In2Ga2N3As [P3m1], +1.6% uniaxial strain along [0001]
functional: r²SCAN
V/N: 16.2 Å^3/atom

orthorhombic GeSi2TaW2 [#38], at 10 GPa
functional: PET-OMat-S (machine-learned potential)
V/N: 14.6 Å^3/atom

tetragonal CaNb2O6 [#123]
functional: HSE06
V/N: 13.3 Å^3/atom
experiment: CaNb2O6 (Pbcn): volume 12.41 Å³/atom (diffraction)

tetragonal HfO6Sr2Ti [#123]
functional: LDA
V/N: 12.5 Å^3/atom

BaTi2O5 [C2/m], at 12 GPa
functional: PBEsol
V/N: 11.6 Å^3/atom
experiment: BaTi2O5 (C2/m) at ambient pressure: volume 12.68 Å³/atom (diffraction)

monoclinic CdMg2Te4Zn [#6]
functional: PBEsol
V/N: 32.2 Å^3/atom

cubic GeY [#216]
functional: r²SCAN
V/N: 34.6 Å^3/atom

tetragonal Ag2MgSe4Ti [#82]
functional: PBEsol
V/N: 25.3 Å^3/atom

PbGe4O9 [C2]
functional: MACE-MPA-0 (machine-learned potential)
V/N: 13.2 Å^3/atom
experiment: volume 12.59 Å³/atom (diffraction)

tetragonal CoPd [#129]
functional: MACE-MPA-0 (machine-learned potential)
V/N: 13.3 Å^3/atom

Ba3Sr3Cr5O15 [P1]
functional: PBE+U
V/N: 14.7 Å^3/atom

cubic Ag3Pt [#221]
functional: r²SCAN
V/N: 16.6 Å^3/atom

cubic AuCuHfIn [#216]
functional: vdW-DF3-opt2
V/N: 17.6 Å^3/atom

Ca4N2HBr [R-3m]
functional: r²SCAN
V/N: 18.2 Å^3/atom

monoclinic CGe6Sn5 [#6]
functional: PET-OMAD-S (machine-learned potential)
V/N: 25.0 Å^3/atom

MoReS4 [P-6m2]
functional: rev-vdW-DF2
V/N: 17.7 Å^3/atom

RhNi6Cu5 [Immm]
functional: SevenNet-l3i5 (machine-learned potential)
V/N: 11.5 Å^3/atom

monoclinic CdGeRb4SnZn [#8], Cm order with 100% unlike pairs
functional: r²SCAN
V/N: 38.5 Å^3/atom

CoCu4Al5 [C2/m]
functional: HSE06
V/N: 13.6 Å^3/atom

Chevrel-phase Mo3S4
functional: r²SCAN
V/N: 19.3 Å^3/atom
experiment: volume 18.99 Å³/atom (diffraction)

rhombohedral BiPTeZn [#166]
functional: rev-vdW-DF2
V/N: 26.1 Å^3/atom

trigonal IrLiSe2 [#164], at 4 GPa
functional: PBEsol
V/N: 16.7 Å^3/atom

orthorhombic Ga2InP2Sb [#44], +0.5% biaxial strain in the (010) plane
functional: r²SCAN
V/N: 24.7 Å^3/atom

orthorhombic Sc3Si4Zn4 [#71]
functional: GAM
V/N: 15.4 Å^3/atom

tetragonal BiKNb2O6 [#121]
functional: vdW-DF-C09
V/N: 13.0 Å^3/atom

tetragonal Au5Ir3 [#123]
functional: vdW-DF-C09
V/N: 16.0 Å^3/atom

cubic Cs2F6RbSc [#225]
functional: r²SCAN
V/N: 20.6 Å^3/atom

post-perovskite GeMgO3 [#63], at 4 GPa
functional: r²SCAN
V/N: 8.9 Å^3/atom
experiment: GeMgO3 (C2/c) at ambient pressure: volume 10.88 Å³/atom (293 K, diffraction)

orthorhombic Ca3N3Ni [#63]
functional: SevenNet-l3i5 (machine-learned potential)
V/N: 15.4 Å^3/atom

YZnAl [P63/mmc], -2.4% biaxial strain in the (0001) plane
functional: SG4
V/N: 19.7 Å^3/atom

C6H8O5 [P2/c], at 4 GPa
functional: MACE-MPA-0+D3(BJ) (machine-learned potential)
V/N: 7.7 Å^3/atom
experiment: C6H8O5 (P2/c) at ambient pressure: volume 8.54 Å³/atom (203 K, diffraction)

Ag5InF8 [C2/m]
functional: r²SCAN
V/N: 15.6 Å^3/atom